Computed values

Formula	Symmetry	System	Theory	Remark	Highest optical phonon frequency at Γ [1/cm]	measured
rhombohedral ordered In<sub>0.5</sub>Ga<sub>0.5</sub>Se	R3m	-	PBE+D3(BJ)	without LO-TO splitting	263	-
NaAlSSe	R3m	-	revPBE+D3(BJ)	without LO-TO splitting	599	-
hexagonal RbBiTe<sub>2</sub>	P6<sub>3</sub>/mmc	-	PBE	without LO-TO splitting	133	-
WS<sub>2</sub>	-	two-dimensional (2D) nanosheet, biaxial strain ε<sub>∥</sub> = +1.5%	r2SCAN	without LO-TO splitting	428	-
alpha-quartz SiO<sub>2</sub>	-	+2% (0001) biaxial strain	BKS (force field)	without LO-TO splitting	1227	unstrained SiO2 (P3221): highest zone-centre phonon 1157 cm⁻¹ (1.5 K, infrared reflectivity fit)
wurtzite CuI	-	-	MACE-MPA-0+D3(BJ) (machine-learned potential)	without LO-TO splitting	152	CuI (F-43m): highest zone-centre phonon 133 cm⁻¹ (single crystal, 80 K, Raman)
γ-P<sub>3</sub>N<sub>5</sub>	-	under uniaxial strain of -1.2% in the [001] direction	PBEsol	without LO-TO splitting	1164	-
trigonal HfSi<sub>5</sub>C<sub>4</sub>Ge<sub>2</sub>	P3m1	-	SevenNet-0 (machine-learned potential)	without LO-TO splitting	805	-